Calculated properties

| Formula | Space group | Case | expt. | Theory | Remark | Result |
|---|---|---|---|---|---|---|
| L10 NiFe | P4/mmm | (110) surface, 8.9 Å film | - | PBE | - | electronic density of states near the Fermi level (within about 0.2 eV) 0.936 states/eV per atom; largest atomic spin magnetic moment 2.970 Bohr magnetons |
| Zr₂GeSiO₈ | I4̄, tetragonal | - | - | PBE | - | heat of formation -2.8 eV/atom |
| Ga₃BP₄ | P4̄3m, cubic | - | - | PBE | doubtful: it includes the strain energy of another functional's geometry | enthalpy of mixing ΔH_mix from the F4̄3m end members BP and GaP 140.3 meV/atom |
| tungsten phosphide WP | I4₁md, tetragonal | (110) surface, 3.4 Å film | - | PBEsol | - | E_surf 2.2 J/m² |
| indium gallium antimonide InGa₄Sb₅ | R3m, rhombohedral | (112̄0) surface, 8.9 Å film | - | PBE | - | IP 4.5 eV |
| iron rhodium silicide FeRhSi | P6̄2m, hexagonal | - | - | rev-vdW-DF2 | - | electronic density of states near the Fermi level (within about 0.4 eV) 0.821 states/eV per atom; spin polarisation of the electronic states near the Fermi level -52.57 %; largest atomic spin magnetic moment 2.494 Bohr magnetons |
| TiAl intermetallic | C2/m, monoclinic | (001) surface, 8.6 Å film | - | LDA | doubtful: it includes the strain energy of another functional's geometry | E_surf 2.4 J/m² |
| ThCr2Si2-type SrCo₂P₂ | - | - | - | WC | - | electronic density of states near the Fermi level (within about 0.2 eV) 0.714 states/eV per atom; spin polarisation of the electronic states near the Fermi level 28.82 %; largest atomic spin magnetic moment 0.315 Bohr magnetons |
| TaWS₃Te | P3m1, trigonal | neutral W(S) (site 2 of 3), 24-atom cell | - | r2SCAN+rVV10 | - | electronic density of states near the Fermi level (within about 0.4 eV) 0.379 states/eV per atom |
| (110)-oriented half-Heusler ZrNiSn surface | - | 8.6 Å film | - | CHGNet 0.3.0 (machine-learned potential) | - | E_surf 1.0 J/m² |
| orthorhombic FeB₄ | - | - | - | WC | - | electronic density of states near the Fermi level (within about 0.2 eV) 0.363 states/eV per atom |
| lutetium oxide Lu₂O₃ | - | (0001)-oriented film, about 12 Å thick, with Se for the outermost O | - | LDA | - | IP 6.0 eV |
| PtTe | R-3m | neutral Te-on-Pt antisite, 28-atom cell, Te-rich | - | PET-OMat-S (machine-learned potential) | - | defect formation enthalpy ΔHf 0.4 eV |
| Pt3TeSe5 | - | sheet | - | HSE06 | doubtful | IP 5.7 eV |
| Al₃In₂As₃Sb₂ | Cm, monoclinic | - | - | PBEsol+D3(BJ) | - | heat of formation -0.2 eV/atom |
| cobalt nickel boride CoNiB₂ | Pmn2₁, orthorhombic | (100) surface, 7.4 Å film | - | r2SCAN+rVV10 | - | DOS at the Fermi level 0.618 states/eV per atom |
| titanium cobalt silicide TiCoSi | P6̄2m, hexagonal | Ru(Co), 16.7% Ru | - | PBE | doubtful | total spin moment ms of the cell 0.318 Bohr magnetons |
| scandium indium oxide ScInO₃ | R32, rhombohedral | - | - | MACE-MPA-0 (machine-learned potential) | - | GH 68.54 GPa; aggregate Young's modulus Y (VRH) 179.9 GPa; second-order elastic constant C11 270.1 GPa; second-order elastic constant C12 133.6 GPa; second-order elastic constant C13 104.8 GPa; second-order elastic constant C33 226.3 GPa |
| In₂SbAs | P4̄m2, tetragonal | - | - | PBE | - | bulk elastic modulus 42 GPa |
| magnesium cadmium zinc oxide MgCd₂Zn₃O₆ | P3m1, trigonal | neutral Mg(Zn) (site 2 of 3), 36-atom cell | - | PBE | - | average outward relaxation of the first-neighbor shell around the defect -0.013 Å; maximum host-atom displacement 0.014 Å |
| tantalum molybdenum nitride TaMoN₂ | P3̄m1, trigonal | neutral Ta(Mo), 36-atom cell, from the pure elements | - | LDA | - | defect formation enthalpy ΔHf -1.2 eV |
| SnS2 | I-42d | (110) surface, 7.6 Å film | bulk SnS2 (CdI2 type (C6), P-3m1): smallest direct gap = 2.88 eV (direct transition, optical absorption) | HSEsol | - | calculated smallest valence-to-conduction band gap at the same k-point 2.308 eV |
| (111)-oriented α-Fe surface | - | 7.2 Å film | - | PBEsol | - | average nearest-neighbor distance ⟨dNN⟩ 2.336 Å; film thickness (nucleus to nucleus) 6.202 Å |
| aluminum arsenide AlAs | - | - | volume = 22.67 Å³/atom (diffraction) | vdW-DF-C09 | - | volume per atom 23 Å3/atom |